First-principles data

When monoclinic IrSnTe (P2_1/c) is calculated with GGA-PBEsol, the volume is 22.2 Å³/atom.
We ran HSE on rhombohedral InAl3N3As (R3m) and found that its volume is 14.2 Å³/atom.
We ran DFT-LDA on tetragonal V4NbB4 (I4/m) and found that its density of states within about 0.2 eV of the Fermi level is 0.528 states/eV per atom.
We ran TASK on MnSiO3 (Pmma) (remark: not the ground state) and found that its mean electron mass is 0.47 m_e.
We ran GGA-PBEsol on monoclinic MgV2S4 (C2/m) (remark: without LO-TO splitting) and found that its top optical phonon is 465 cm-1.
When Sc3Pd (Immm) is calculated with r²SCAN+rVV10, the density of states within about 0.4 eV of the Fermi level is 0.953 states/eV per atom.
When tetragonal Cd2SnSiAs4 (I-42m) (uniaxial strain ∥ [100]: +2.4%) is calculated with BEEF-vdW, the volume is 27.8 Å³/atom.
We ran GGA-PBEsol on tetragonal Ag5BrI4 (I4/mmm) (remark: without LO-TO splitting) and found that its top optical phonon is 125 cm-1.
We ran r²SCAN on tetragonal Sc3NiAu2 (P4/mmm) and found that its calculated band gap is 0.00 eV.
When cubic aluminum antimonide (biaxial ε_∥ = -2.4%, (001) plane) is calculated with HSE (remark: without LO-TO splitting), the top optical phonon is 332 cm-1. In the lab, unstrained AlSb (F-43m) shows a highest zone-centre phonon of 319 cm⁻¹ (infrared reststrahlen reflectivity).
When ilmenite-type zinc metastannate (R-3) is calculated with HSE, the calculated band gap is 3.36 eV. As measured, ZnSnO3 (R-3) has an optical gap of 3.7 eV (at an unstated temperature, by optical absorption).
When rhombohedral CsTl2InCl6 (R3) is calculated with DFT-LDA (remark: without LO-TO splitting), the top optical phonon is 269 cm-1.
We ran GGA-PBEsol on wurtzite gallium(III) phosphide and found that its calculated band gap is 1.30 eV. In the lab, GaP (P63mc) shows a band gap of 2.19 eV (nanostructure, film, 10 K, photoluminescence excitation).
We ran optB86b-vdW on TiNbC2 (Pmm2) and found that its density of states within about 0.2 eV of the Fermi level is 0.851 states/eV per atom and its mean Fermi velocity is 2.632 10⁵ m/s.
When monoclinic Au2AsPO8 (C2) is calculated with vdW-DF2 (remark: doubtful: it relaxed to a cell whose proportions differ from the given one's by over 8%), the energy of formation is -1.12 eV/atom.
When D022 TaPd3 (I4/mmm) (+3% biaxial strain in the (001) plane, other dimensions held) is calculated with GGA-PBEsol, the lowest optical phonon at the zone centre (negative if imaginary) is 101.6 cm⁻¹.
When monoclinic Li6YLuBi4 (C2/m) is calculated with HSE, the volume is 22.3 Å³/atom.
When trigonal TiSn2S3Se3 (P3m1) is calculated with vdW-DF-cx, the calculated band gap is 0.20 eV.
When rhombohedral nickel(II) oxide (NiO) (R-3m) (uniaxial strain ∥ [11-20]: -0.75%) is calculated with HSE, the net moment is 0.00 μB/atom.
When tetragonal MgAu2Al (P4/mmm) is calculated with rMS-RPBEl, the density of states within about 0.2 eV of the Fermi level is 0.255 states/eV per atom and the mean Fermi velocity is 12.51 10⁵ m/s.
We ran GGA-PBEsol on orthorhombic B6N5Sb (Pmm2) (remark: without LO-TO splitting) and found that its top optical phonon is 1109 cm-1.
We ran vdW-DF3-opt1 on cubic CuInSn (F-43m) and found that its density of states within about 0.2 eV of the Fermi level is 0.376 states/eV per atom and its mean Fermi velocity is 11.69 10⁵ m/s.
We ran GGA-PBEsol on cubic Hf2MoFe (Fm-3m) and found that its calculated band gap is 0.00 eV.
When CsAg3Br4 (Pm-3m) is calculated with GGA-PBEsol, the bulk modulus is 31 GPa.
We ran HSE on rhombohedral ScAlN2 (R3m) (biaxial ε_∥ = -1%, (11-20) plane) and found that its calculated smallest direct gap is 4.361 eV.
When cubic Laves phase TaCr2 (uniaxial strain ∥ [111]: +2%) is calculated with HSE (remark: without LO-TO splitting), the top optical phonon is 412 cm-1.
When monoclinic SrInClBr2 (P2_1/m) (biaxial ε_∥ = +1.2%, (001) plane) is calculated with MACE-MPA-0 (machine-learned potential), the energy relative to the unstrained cell is 0.731 meV/atom and the mean in-plane stress, positive in tension is 0.260 GPa.
We ran GGA-PBEsol on ilmenite CoMnO3 and found that its volume is 9.1 Å³/atom.
When CaInLiS3 (C2/m) is calculated with GAM (remark: doubtful), the hole mass (harmonic mean over directions) is 1.015 m_e.
We ran r²SCAN on triclinic KYIn2I5Cl (P1) (remark: without LO-TO splitting) and found that its top optical phonon is 247 cm-1.
When In3AlAs4 (Pmm2) is calculated with HSE, the calculated band gap is 0.87 eV.
When SrLu2S2H4 (I4/mmm) is calculated with SOGGA, the lowest optical phonon at the zone centre (negative if imaginary) is 70.98 cm⁻¹.